First-principles data

We ran rVV10 on rock-salt CaO [Fm-3m] and found that its mean atomic volume is 14.1 Å3/atom. As measured, it has a volume of 13.91 Å³/atom (diffraction).
When Na2Se [Cmcm] (on the lattice of Ag2Se) is calculated with HSE12s, the theoretical bandgap energy is 2.73 eV.